Crystal  Symmetry  System  Theory  Remark  Result  lab value
B4 Fe3 Mo1  No. 6  -  r2SCAN meta-GGA  -  calculated band gap 0.00 eV  -
In1 Li3 O8 V2  No. 146  -  r2SCAN meta-GGA  -  net magnetic moment 0.00 μB/atom  -
RuAsP3  P1  -  r2SCAN+rVV10  -  volume 16.3 Å³/atom  -
TiTa2Au2C2  R-3m  (0001) surface  r2SCAN meta-GGA  -  adsorption energy of whole H2O in r2SCAN -0.32 eV  -
Li1 P11 Zn4  No. 216  -  r2SCAN meta-GGA  -  formation energy 0.04 eV/atom  -
K1 Ni3 O6 Sb1  No. 12  -  r2SCAN+U  -  volume 12.0 Å³/atom  -
As2 Li2 O10 Sn1 Ti1  No. 11  -  r2SCAN+rVV10  -  density 4.36 g/cm³; energy above competing phases 33 meV/atom; cohesive energy 4.94 eV/atom  -
Cs1 Sc1 Se2  No. 166  -  r2SCAN+rVV10  -  shear modulus 27 GPa; Young's modulus 68 GPa  -
Ag1 B4 Mo4 Sb1  No. 121  -  r2SCAN meta-GGA  -  density 8.45 g/cm³; energy above competing phases 78 meV/atom  -
Hf5 Pd16 Sc1 Si7  No. 123  (110) surface plane  r2SCAN meta-GGA  -  surface energy 1.86 J/m2  -
Ba3 Be1 O4  No. 167  (11-20) surface plane  r2SCAN meta-GGA  -  surface energy 0.68 J/m2  -
Sn4 Zr5  No. 193  -  r2SCAN meta-GGA  -  net magnetic moment 0.00 μB/atom  -
Cu3ScS3  P-31m  -  HSE06 hybrid DFT  -  calculated band gap 1.99 eV  Cu3ScS3 (trigonal, P-3): band gap 1.86 eV (thermal gap from conductivity)
LiSrCaMg2AlN4  C2/m  -  r2SCAN meta-GGA  -  net magnetic moment 0.00 μB/atom  -
Ta36InSi17C18  P-6m2  -  r2SCAN meta-GGA  -  shear modulus 119 GPa; Young's modulus 306 GPa  -
Hf1 O1 Si1  No. 129  (101) surface plane  r2SCAN meta-GGA  on (101), with the saddle 0.24 eV below the gas  barrier to splitting gaseous NH3 in r2SCAN 0.00 eV  -
Be27 Po1 S26  No. 216  -  HSE06 hybrid DFT  -  calculated band gap 3.31 eV  -
Ca3 Er1 Li1 O5  No. 5  -  r2SCANh  -  density 4.78 g/cm³; energy above competing phases 43 meV/atom  -
In4 Mg4 Si1 Te12  No. 143  Ag at an interstitial site  r2SCAN+rVV10  -  volume that one added Ag atom takes up 20.4 Å³; change of the cell's net moment with one Ag atom added 0.00 μB  -
O1 Sc4 Sn1  No. 15  -  r2SCAN meta-GGA  -  net magnetic moment 0.00 μB/atom  -
As1 Ba2 La1 O8 Zr3  No. 129  -  r2SCAN meta-GGA  -  volume 16.4 Å³/atom  -
FeCo2Sn3  Cmmm  -  DFT (PBEsol)  -  bulk modulus 136 GPa  -
N8 Si7  No. 44  -  GW (G0W0@r2SCAN)  -  calculated band gap 3.75 eV  -
Cs1 F1 O3 Te1  No. 14  (103) surface plane  r2SCAN+rVV10  -  surface energy 0.27 J/m2  -
Bi1 Cu2 S4 Sb1  No. 8  -  r2SCAN+D4  -  formation energy -0.32 eV/atom  -
As4 Ca8 Cd3 Mg1 Te6  No. 6  start: HSE06  GW (G0W0@HSE06)  -  calculated band gap 2.14 eV  -
cubic AlSb  -  -  HSE06 hybrid DFT  -  formation energy -0.29 eV/atom  formation enthalpy -50.4 kJ/mol (298 K, tabulated standard enthalpy)
As1 Ba2 K1 O1  No. 62  (121) surface plane  band alignment in G0W0 (on r2SCAN's bands)  about 0.3 eV less on a face of like energy  ionisation energy by G0W0 2.73 eV; electron affinity by G0W0 0.89 eV  -
As1 B3 P2  No. 9  -  HSE06+D3  -  formation energy -0.40 eV/atom  -
Ga1 Ge1 O3  No. 162  -  r2SCAN meta-GGA  -  formation energy -1.82 eV/atom  -
Cd2 Te3 Zn1  No. 9  -  r2SCAN+rVV10  -  calculated least direct gap 1.34 eV  -
B1 C1 Hg1 Ti2  No. 166  without spin polarization  r2SCAN meta-GGA  -  density 8.44 g/cm³; cohesive energy 5.53 eV/atom; states at Fermi level 0.225 per eV per atom  -